Simulation summary

PF5 in P6_3/mmc was studied in r2SCAN+D3(BJ) (remark: doubtful), where its volume equals 12.4 Å³/atom.
LiAuSn2 in P-3m1 (under uniaxial strain of -0.5% in the [0001] direction) was studied in CHGNet 0.3.0 (machine-learned potential), where its volume equals 23.7 Å³/atom.
alpha-GeTe in R3m (-2.4% biaxial strain in the (0001) plane) was studied in LDA, where its volume equals 25.4 Å³/atom. As measured, unstrained GeTe (Fm-3m) has a volume of 27.16 Å³/atom (diffraction).
rutile HfO2 in P4_2/mnm was studied in PET-MAD-S 1.6 (machine-learned potential), where its volume equals 12.5 Å³/atom. Measurements on HfO2 (P21/c) find a volume of 11.53 Å³/atom (diffraction).